Task: estimate the DFT-r2SCAN result for Ge2SSe in R-3m (pressure: 6 GPa).
Answer: calculated VBM–CBM gap 0.00 eV
In the lab, Ge2SSe (alloy, Pnma) at ambient pressure shows a band gap of 1.28 eV (optical absorption).

Q: What does SCAN give for BaCaHf2O6 (barium calcium hafnium oxide) in P4/mmm?
A: The calculated VBM–CBM gap is 4.12 eV.

Task: estimate the DFT-PBEsol result for intermetallic NiFe in P-6m2.
Answer: cell volume per atom 10.8 A^3/atom
In experiments on NiFe (P4/mmm), the volume is 11.49 Å³/atom (diffraction).

Task: estimate the DFT-r2SCAN result for an ultrathin sheet of Mo2S3Te (under an in-plane biaxial strain of -3%).
Answer: conduction band minimum below the vacuum level 3.89 eV

Task: estimate the DFT-r2SCAN result for TaNb2AsO10 in Pm (-2% strain applied along the [010] axis).
Answer: effective mass of electrons 0.76 m_0

Task: estimate the MACE-MPA-0 (machine-learned potential) result for GaAlP2 (gallium aluminum phosphide) in R3m (+3% (0001) biaxial strain).
Answer: E_strained − E_unstrained 20.89 meV atom⁻¹ and mean in-plane normal stress in the tension-positive convention 5.151 GPa

Q: What does DFT-PBE give for BeZnSeTe in P3m1 (+1.5% biaxial strain in the (0001) plane)?
A: The calculated VBM–CBM gap is 1.22 eV.

Q: What does DFT-r2SCAN give for SbFeO2F2 in C2/c (+2% (100) biaxial strain)?
A: The lattice constant a is 11.78 Å, the cell parameter along the b axis is 5.077 Å, the lattice parameter c is 5.600 Å, the ρ_calc is 5.051 g cm⁻³, the mean NN distance is 1.967 Å and the shortest F–X distance (X in the first shell) is 1.991 Å.
Experiment gives SbFeO2F2 (C2/c) a = 11.913, b = 4.96, c = 5.5 Å (single crystal, 293 K, single-crystal X-ray diffraction, on the paper's own axes).

Q: What does PBE+U give for AgCoSn2O6 (silver cobalt tin oxide) in C222?
A: The formation energy from the elements is -1.35 eV/atom.

Task: estimate the DFT-PBE result for TlGaTe2 (thallium gallium telluride) in I4/mcm.
Answer: cell volume per atom 32.2 A^3/atom
Measurements on it find a volume of 30.48 Å³/atom (diffraction).

Task: estimate the DFT-PBE result for Ba2TiPbO6 (barium titanium lead oxide) in P4/mmm.
Answer: formation energy from the elements -2.33 eV/atom

Task: estimate the PET-OMAD-S+D3(BJ) (machine-learned potential) result for KLaTi2O6 (potassium lanthanum titanium oxide) in P4/mmm.
Answer: cell volume per atom 11.6 A^3/atom